When NiSi2 [Fm-3m] is calculated with PBE, the volume is 13 Å³ per atom. Measurements on NiSi2 (Fm-3m) find a volume of 13.17 Å³/atom (diffraction).

We ran SevenNet-0+D3(BJ) (machine-learned potential) on NaO₆SbSr₃ [R3̄c] and found that its volume is 15 Å³ per atom.

When ordered Cd₀.₅Zn₀.₅Se₀.₅Te₀.₅ [P3m1] is calculated with PBEsol, the volume is 28 Å³ per atom.

We ran MACE-MPA-0+D3(BJ) (machine-learned potential) on HfPtS₄ [P2/m] and found that its volume is 20 Å³ per atom.

We ran PBE on Ga5P3As2 [R3m] and found that its volume is 22 Å³ per atom.

When N₃Nb₂Si [P3̄m1] is calculated with PBE, the volume is 10 Å³ per atom.

When CdPbTe₂ [P6₃mc] is calculated with rVV10, the volume is 38 Å³ per atom.

When CaF₂ [Fm3̄m] is calculated with SevenNet-l3i5 (machine-learned potential), the volume is 14 Å³ per atom. In experiments on it, the volume is 13.50 Å³/atom (100 K, diffraction).

When ordered Si₀.₃₁₂₅Ge₀.₆₈₇₅ [Pm] is calculated with r2SCAN, the volume is 22 Å³ per atom.

We ran PBEsol on ordered ZnTe₀.₇₅S₀.₂₅ [P4̄3m] and found that its volume is 26 Å³ per atom.

We ran PET-OMat-S+D3(BJ) (machine-learned potential) on SSeSn [Pmn2₁] and found that its volume is 24 Å³ per atom.

We ran rigid-ion Morse (force field) on Ge₂O₆Sn [C2/c] and found that its volume is 14 Å³ per atom.